Task: estimate the PBEsol result for ordered Ge₀.₅SiSn₀.₅C (space group Imm2, orthorhombic) (-0.75% isotropic strain within the (010) plane).
Answer: mean atomic volume 14.6 Å³/atom

Task: estimate the PET-MAD-S 1.6 (machine-learned potential) result for ordered In₀.₂₅Al₀.₇₅Sb (space group P4̄m2, tetragonal) (in the GaAl₃Sb₄ lattice).
Answer: G_VRH 23.81 GPa, E_Hill 62.90 GPa, elastic constant C11 96.88 GPa, elastic constant C12 31.09 GPa, elastic constant C13 48.12 GPa and elastic constant C33 77.49 GPa

Task: estimate the Stillinger-Weber (force field) result for ordered Cd₀.₂₅Hg₀.₂₅Zn₀.₅Te (space group R3m, rhombohedral) (+2.25% isotropic strain within the (0001) plane).
Answer: mean atomic volume 31.7 Å³/atom

Task: estimate the rVV10 result for a 2D slab of titanium selenide (TiSe₂).
Answer: density of electronic states g(E) within roughly 0.2 eV on either side of the Fermi level 0.329 states/eV per atom

Q: What does PBE give for niobium nickel phosphide (Nb₄NiP) (space group P4/mcc, tetragonal)?
A: The lattice constant a is 6.164 Å and the lattice parameter c is 5.011 Å.

Task: estimate the PBE+D3(BJ) result for SnSSe (space group P6₃mc, hexagonal) (+0.8% isotropic strain within the (0001) plane) (remark: doubtful).
Answer: mean high-frequency relative permittivity 10.55

Q: What does MACE-MPA-0+D3(BJ) (machine-learned potential) give for InSb₃Se₂Te₄ (space group Cm, monoclinic) (remark: without LO-TO splitting)?
A: The highest optical phonon frequency at Γ is 181 1/cm.

Q: What does PBEsol give for Si₆CGe₅ (space group P3m1, trigonal)?
A: The mean atomic volume is 19.6 Å³/atom.

Q: What does PET-OMat-S (machine-learned potential) give for rock-salt LaSb?
A: The mean atomic volume is 35.1 Å³/atom.
In experiments on it, the volume is 34.17 Å³/atom (diffraction).

Q: What does RPBE give for AgAu₂Pt intermetallic (space group F4̄3m, cubic)?
A: The mean atomic volume is 18.0 Å³/atom.

Q: What does PBE0@PBE give for C₂Si (space group P3m1, trigonal)?
A: The calculated Eg (direct) is 4.769 eV.

Task: estimate the PET-OMat-S (machine-learned potential) result for metacinnabar (HgS).
Answer: G_VRH 17.30 GPa, E_Hill 46.21 GPa, elastic constant C11 59.51 GPa, elastic constant C12 40.67 GPa, elastic constant C44 25.96 GPa and νH 0.336
In experiments on it, the C11 is 81.3 GPa (cubic), the C12 is 62.2 GPa (β, 300 K) and the C44 is 26.4 GPa (β, 300 K).

Q: What does PBE+D3(BJ) give for arsenolamprite (As)?
A: The density of electronic states g(E) within roughly 0.2 eV on either side of the Fermi level is 0.083 states/eV per atom.

Task: estimate the PBEsol result for β-MoSi2 (space group P6222).
Answer: crystal density 6.345 g/cc, average distance from each atom to its closest neighbor 2.554 Å, lattice constant a 4.580 Å, lattice parameter c 6.574 Å and mean distance between the molybdenum site and the 10 closest atoms 2.612 Å
In experiments on it, the density is 6.32 g/cm³ (β, CrSi2 type) and a = 4.642 Å (CrSi2 type (C40), high-temperature).

Task: estimate the PET-MAD-S 1.6 (machine-learned potential) result for CuPt-ordered In₀.₅Ga₀.₅Sb (space group R3m, rhombohedral).
Answer: mean atomic volume 32.0 Å³/atom

Q: What does LDA give for GeSi5 (space group P2/m) (at 3 GPa)?
A: The hole effective mass mh* harmonically averaged over directions is 0.207 m0.

Q: What does PBEsol give for a 2D slab of ordered WS₀.₅Se₁.₅ (uniaxial ΔL/L0 = +3% along the in-plane direction orthogonal to a shortest lattice vector) (remark: doubtful)?
A: The valence band maximum below the vacuum level is 5.13 eV.

Task: estimate the Tersoff (force field) result for SiO2 (space group Imma) (+1.6% biaxial strain in the (100) plane).
Answer: mean atomic volume 20.0 Å³/atom
Experimentally, unstrained SiO2 (P3221) has a volume of 12.56 Å³/atom (diffraction).

Q: What does PET-MAD-S 1.6 (machine-learned potential) give for tantalum tungsten molybdenum phosphide (TaWMoP₃) (space group Cm, monoclinic) (-3% isotropic strain within the (100) plane)?
A: The mean atomic volume is 14.3 Å³/atom.

Q: What does PBE give for tantalum niobium oxide (TaNbO₅) (space group Imma, orthorhombic)?
A: The lattice constant a is 3.861 Å, the b-axis length is 7.771 Å, the lattice parameter c is 13.16 Å, the crystal density is 5.954 g/cc and the average distance from each atom to its closest neighbor is 1.943 Å.

Q: What does PBE give for RbPbI₂Br (space group P4/mmm, tetragonal) (at p = 4 GPa)?
A: The calculated band gap Eg is 0.27 eV.

Task: estimate the PBE+D3(BJ) result for barium germanide (Ba₃Ge₂) (space group P4₃2₁2, tetragonal) (in the Ba₃Sn₂ lattice) (remark: doubtful: the gap is so narrow that the bands may be inverted).
Answer: electron effective mass 0.48 m0

Q: What does HSEsol give for Ge₃As₄ (space group I4̄3d, cubic) (+0.8% isotropic strain within the (001) plane)?
A: The calculated band gap Eg is 0.21 eV.

Q: What does PBE+D3 give for zinc-blende GaP (space group F4̄3m, cubic) (+1.6% isotropic strain within the (001) plane)?
A: The elastic strain energy is 4.177 meV/atom and the direction-averaged in-plane stress σip (positive for tension) is 2.006 GPa.